How well do first-principles methods describe CHKN4O (P21/c)?

Volume
- calculated, r2SCAN+rVV10: 12.26 Å³/atom
- lab: 13.24 Å³/atom (298 K, diffraction)